First-principles data

| Formula | Space group | Case | Functional | Remark | Result | experiment |
|---|---|---|---|---|---|---|
| LiLaTe₂ | P3m1, No. 156 | - | PBEsol | - | frequency of the lowest Γ-point optical mode (negative values denote imaginary frequencies) 74.89 1/cm; mean electronic dielectric constant ε_∞ 7.106; orientationally averaged refractive index in the long-wavelength limit 2.666 | - |
| Ca₃Al₂Se₆ | R3, No. 146 | - | optPBE-vdW | - | electron effective mass m* 0.28 m_0 | - |
| Al₄NP₂Sb | P4̄m2, No. 115 | - | r2SCAN | - | cell volume per atom 19.1 Å^3/atom | - |
| NaAl2S3I | Cm | on the lattice of AgAl2S3I | RS-DDH | - | calculated band gap 4.02 eV | - |
| TiVW₂N₂ | Imm2, No. 44 | - | LDA | - | DOS near E_F (about ±0.2 eV) 0.480 states/eV per atom | - |
| NaLi₂F₃ | I4/mmm, No. 139 | - | PBEsol | without LO-TO splitting | ω_max(Γ) 516 1/cm | - |
| TaRhRu₂ | I4̄m2, No. 119 | cell parameters taken from TaRhCu₂ | HSE06 | - | DOS near E_F (about ±0.2 eV) 0.655 states/eV per atom; average Fermi velocity 5.718 10⁵ m/s | - |
| ZnPbF₆ | R3̄, No. 148 | under uniaxial strain of +3% in the [11̄00] direction | MACE-MPA-0 (machine-learned potential) | without LO-TO splitting | ω_max(Γ) 499 1/cm | - |
| In₂GeS | R3̄m, No. 166 | - | PBEsol | - | bulk modulus K 63 GPa | - |
| GaIn3As2BiSb | Cm | - | PBEsol | - | cell volume per atom 30.5 Å^3/atom | - |
| AlB₂P₂As | Imm2, No. 44 | (100) biaxial strain, ε = +1% | PBEsol | - | frequency of the lowest Γ-point optical mode (negative values denote imaginary frequencies) 111.1 1/cm | - |
| InBiS₃ | C2/m, No. 12 | - | rVV10 | - | E_form -0.52 eV per atom | - |
| ScPd₂Zn₃ | P4mm, No. 99 | - | N12 | - | DOS near E_F (about ±0.4 eV) 0.462 states/eV per atom | - |
| TaRu₅ | P4/mmm, No. 123 | - | WC | - | cell volume per atom 14.2 Å^3/atom | - |
| Hf₃NbC₂N₂ | P6̄m2, No. 187 | - | PBEsol | - | bulk modulus K 266 GPa | - |
| PbSnSeTe | R3̄m, No. 166 | - | r2SCAN | - | E_form -0.46 eV per atom | - |
| BaMoO₄ | I4₁/amd, No. 141 | - | PET-OMAD-S (machine-learned potential) | - | cell volume per atom 18.9 Å^3/atom | BaMoO4 (I41/a): volume 16.67 Å³/atom (298 K, diffraction) |
| CsBrI₂ | R3̄m, No. 166 | - | LDA | doubtful | directionally averaged hole effective mass (harmonic mean) 1.650 m_0 | - |
| Ti₆GaSi | Pm3̄, No. 200 | - | LDA | - | E_form -0.45 eV per atom | - |
| GaBP₂ | P3m1, No. 156 | (0001) biaxial strain, ε = -1.5% | PET-OMAD-S+D3(BJ) (machine-learned potential) | - | energy difference ΔE with respect to the unstrained lattice 5.238 meV per atom; mean in-plane stress σ_∥ (positive = tensile) -3.784 GPa | - |
| antifluorite Na₂O | - | - | r2SCAN | - | cell volume per atom 13.7 Å^3/atom | volume 14.25 Å³/atom (diffraction) |
| NbV₅Ir₂ | P4̄m2, No. 115 | - | r2SCAN+SOC | - | E_form -0.52 eV per atom | - |
| Y6MoO12 | R-3 | +1.5% uniaxial strain along [11-20] | r2SCAN | - | c-axis length 9.299 Å; mass per unit volume 5.299 g/cm3; mean nearest-neighbour (NN) spacing 2.096 Å; shortest bond length from O to its first coordination sphere 1.927 Å; longest O–X distance (X = first-shell neighbor) 2.290 Å; mean transverse strain ε_trans -0.464 % | - |
| Cd₃Zn₂Se₂S₂Te | Imm2, No. 44 | - | SevenNet-l3i5 (machine-learned potential) | - | S-wave velocity of the polycrystalline material 1.847 km s⁻¹; Debye temperature from elastic wave velocities 206.5 K | - |
| CrN₂ | P6₃/mmc, No. 194 | - | PET-OMat-S (machine-learned potential) | without LO-TO splitting | ω_max(Γ) 1159 1/cm | - |
| NaH₃N₃C₃O₃Cl | R3m, No. 160 | (0001) biaxial strain, ε = -1.5% | r2SCAN | - | frequency of the lowest Γ-point optical mode (negative values denote imaginary frequencies) 41.69 1/cm; mean electronic dielectric constant ε_∞ 2.302; orientationally averaged refractive index in the long-wavelength limit 1.517; birefringence Δn (n_e − n_o) -0.234 | - |
| WIrTiAl | F4̄3m, No. 216 | - | HISS | without LO-TO splitting | ω_max(Γ) 338 1/cm | - |
| Na₂InGaH₄ | Amm2, No. 38 | under uniaxial strain of +0.8% in the [001] direction | r2SCAN | - | cell volume per atom 16.2 Å^3/atom | - |
| Au2Ni3 | I4/mmm | at 3 GPa | rVV10 | - | DOS near E_F (about ±0.2 eV) 1.176 states/eV per atom; near-E_F spin polarization -47.65 %; highest spin moment of any atom 0.494 μB | - |
| SnSi5 | C2/m | - | HSE06 | - | cell volume per atom 22.2 Å^3/atom | - |
| Pt₃TeS₅ | Cm, No. 8 | under uniaxial strain of -3% in the [010] direction | rVV10 | without LO-TO splitting | ω_max(Γ) 331 1/cm | - |
| Hf₂ZrSnSe₈ | P3m1, No. 156 | - | HLE16 | doubtful | mean electronic dielectric constant ε_∞ 9.040; orientationally averaged refractive index in the long-wavelength limit 3.007 | - |